crystal, symmetry, case, theory, volume [Å^3/atom], experimental value
CsLa2Br5, I4/mcm, -, DFT-r2SCAN, 34.6, -
VMn2Zn, Fm-3m, -, DFT-PBEsol, 12.0, -
CaAgSn, Pnma, -, DFT-r2SCAN, 24.6, -
ThCoIrSi2, P4/nmm, no spin, DFT-r2SCAN, 16.5, -
Mn2FeSi, P4/nmm, -, DFT-r2SCAN, 11.9, -
Na5Cu3Au2O10, C2/m, -, r2SCAN+rVV10, 12.0, -
Lu6MnAs2, P-62m, -, DFT-r2SCAN, 23.2, -
K2NiCl6, P4/mmm, -, r2SCAN+rVV10, 31.2, -
Cs3Ru2Cl9, R3m, -, r2SCAN+rVV10, 27.4, Cs3Ru2Cl9 (P63/mmc): volume = 28.31 Å³/atom (diffraction)
B3SeS4, P1, -, HSE06+D3, 20.6, -
MgMoF6, R-3, -, r2SCAN+U, 13.3, -
KAg4F4, Cmmm, -, DFT-r2SCAN, 15.8, -
Rb4Na2Pd3H6, C2/m, -, DFT-r2SCAN, 21.0, -
TlAsTeO6, P312, -, DFT-r2SCAN, 15.5, -
Ba2NiPoO6, Fm-3m, -, PBE0, 14.0, -
Co3F14, P-3, -, DFT-r2SCAN, 13.7, -